Computed values

GeSSe [P21/c] was studied in HSE06, where its theoretical least direct gap equals 3.07 eV.
Within r²SCAN, the (101) surface plane of tungsten digermanide [I4/mmm] is found to have a work function of 4.9 eV.
chalcopyrite magnesium silicon arsenide was studied in Boltzmann equation in r2SCAN, where its share of the lattice thermal conductivity that is tunnelling between modes at 300 K by the Boltzmann equation in r2SCAN equals 0.59 %, its ratio of the best direction's lattice thermal conductivity to the worst's at 300 K by the Boltzmann equation in r2SCAN equals 1.01, its lattice thermal conductivity in its worst direction at 300 K by the Boltzmann equation in r2SCAN equals 21.06 W/(m K), its mean width of the phonons, as a share of their frequency, at 300 K by the Boltzmann equation in r2SCAN equals 0.53 % and its mean lattice thermal conductivity at 300 K by the Boltzmann equation in r2SCAN equals 21.16 W/(m K).
lithium hafnium tungsten oxide (Li2HfWO6) [R3] was studied in HSE06, where its lattice thermal conductivity along a at 300 K by the Boltzmann equation in HSE06 equals 3.92 W/(m K), its lattice thermal conductivity along b at 300 K by the Boltzmann equation in HSE06 equals 3.92 W/(m K), its lattice thermal conductivity along c at 300 K by the Boltzmann equation in HSE06 equals 4.97 W/(m K), its free path beyond which half of the heat is carried at 300 K by the Boltzmann equation in HSE06 equals 15.1 nm, its mean lattice thermal conductivity with one isotope of each element at 300 K by the Boltzmann equation in HSE06 equals 4.29 W/(m K) and its share of the heat-carrying phonons' scattering that is by four-phonon collisions at 300 K by the Boltzmann equation in HSE06 equals 8.1 %.
B2 ScAg [Pm-3m] was studied in r²SCAN, where its formation energy equals -0.3 eV/atom. Experimentally, it has a formation enthalpy of -52.5 kJ/mol.
barium samarium oxide (BaSm2O4) [Pnma] was studied in r2SCANh, where its electronic permittivity equals 3.97, its lowest optical vibration at Γ equals 49 cm⁻¹ and its highest vibration at Γ, with the longitudinal shift equals 583 cm⁻¹.
BiInTa2O8 [P-1] was studied in G0W0 with spin-orbit coupling, where its theoretical band gap equals 4.7 eV.
AlGeSe3 [P-31m] was studied in HSE06, where its theoretical band gap equals 2.1 eV.
Within G0W0 from r2SCAN, palladium indium arsenide (Pd2InAs) [P21/c] is found to have a lifetime of electrons at 2 eV by G0W0 of 8.9 fs, an inelastic mean free path of electrons at 2 eV by G0W0 of 4.7 nm, an inelastic mean free path of electrons at 5 eV by G0W0 of 1.31 nm, a lifetime of holes at 2 eV by G0W0 of 11.2 fs and an inelastic mean free path of holes at 2 eV by G0W0 of 3.0 nm.
Ca2In3Sn3 intermetallic [R-3m] was studied in r²SCAN, where its volume equals 26 Å³/atom.
ScFeAl intermetallic [Amm2] was studied in r²SCAN, where its ratio of the second-greatest to the greatest of the three principal plasma energies equals 0.93, its share of sunlight that a flat surface absorbs equals 40 %, its transmittance of daylight through a film 10 nm thick equals 27 %, its plasmonic quality −ε1/ε2 at 633 nm equals 0.22, its reflectance at 633 nm equals 57 % and its contrast of the reflectance between polarisations at 633 nm equals 2 points.
The (010) surface plane of rubidium thorium molybdenum oxide (Rb2ThMo3O12) [C2/c] was studied in r²SCAN, where its surface energy equals 0.3 J/m2.
magnesium cadmium sulfide (Mg2CdS3) [Cmc21] (temperature: 600, bands: hse06, carriers: electrons, doping: 19) was studied in strained cells' stresses (r2SCAN+rVV10), where its longitudinal modulus, as AMSET was given it equals 86 GPa.
The (20-1) surface plane of tungsten diarsenide [C2/m] was studied in r²SCAN, where its work function equals 5.1 eV.
CdCu2Se3SiTe [Cm] was studied in r2SCAN, of the electrons alone, at long wavelengths, where its birefringence equals 0.090 and its refractive index equals 3.019.
Within r²SCAN, Cu6MnNbSe8 [F-43m] is found to have a density of 5.38 g/cm³, an energy above competing phases of 18 meV/atom and a cohesive energy of 3.81 eV/atom.
Within r²SCAN, LaHg2 intermetallic [P6/mmm] is found to have a volume of 27 Å³/atom. Measurements on it find a volume of 25.83 Å³/atom (diffraction).
lanthanum iridium oxide (La4IrO7) [C2/m] was studied in r²SCAN (remark: the magnetic order is undecided), where its largest atomic moment equals 0.06 μB, its magnetisation equals 0.01 T, its size of the spin polarisation at Fermi level equals 12 % and its lead of parallel spins over the best other order equals 2 meV per magnetic atom.
Within Boltzmann equation in the hybrid HSE06, AlO(OH) [Pmn21] (temperature: 300) is found to have a mean lattice thermal conductivity at 300 K by the Boltzmann equation in HSE06 of 27.50 W/(m K), a lattice thermal conductivity in its worst direction at 300 K by the Boltzmann equation in HSE06 of 21.07 W/(m K), a ratio of the best direction's lattice thermal conductivity to the worst's at 300 K by the Boltzmann equation in HSE06 of 1.83, a mean width of the phonons, as a share of their frequency, at 300 K by the Boltzmann equation in HSE06 of 0.70 % and a share of the lattice thermal conductivity that is tunnelling between modes at 300 K by the Boltzmann equation in HSE06 of 1.00 %. When AlO(OH) (Pmn21) is measured, the thermal conductivity is 10.9 W/(m K) (polycrystal, 295 K, time-domain thermoreflectance).
Within r²SCAN, HfTa3C4 [Pm-3m] is found to have a resistivity at 300 K of a square wire 8 nm wide in r2SCAN of 25.8 μΩ cm.
The (10-1) surface plane of OPb2Se [P21/m] was studied in r²SCAN, where its surface energy equals 0.1 J/m2.
Within r²SCAN, Ni2Zn2Ge [P-3m1] is found to have a formation energy of -0.2 eV/atom.
niobium rhenium nitride (Nb4Re2N) [Fd-3m] was studied in r²SCAN, where its volume equals 15 Å³/atom.
The (110) surface of chalcopyrite MgSiP2 [I-42d] was studied in r²SCAN, where its ionization potential equals 5.7 eV.